Computed values

| compound | space group | case | functional | remark | average volume per atom [Å³/atom] | measured |
|---|---|---|---|---|---|---|
| ZnMgO2 | I-42d, No. 122 | under biaxial strain of +0.75% in the (001) plane | rigid-ion Morse (force field) | - | 11.9 | - |
| FeNO4 | C2, No. 5 | - | PET-OMat-S (machine-learned potential) | - | 12.6 | - |
| Ni2Au2TeO6 | C2/m, No. 12 | - | PBEsol | not the ground state | 13.3 | - |
| TiSi2O6 | C222 | - | r2SCAN | - | 15.6 | - |
| AuPt2Te6 | P-31m, No. 162 | - | PBEsol | - | 24.6 | - |
| wurtzite ZnSe | P63mc | +1.5% uniaxial strain along [11-20] | Stillinger-Weber (force field) | - | 22.9 | unstrained ZnSe (P63mc): volume 22.39 Å³/atom (diffraction) |
| indium(III) antimonide | Pmna, No. 53 | - | HSE06 | - | 28.0 | InSb (F-43m): volume 33.85 Å³/atom (diffraction) |
| Al2Ga2NSb3 | Cm, No. 8 | - | r2SCAN | - | 23.2 | - |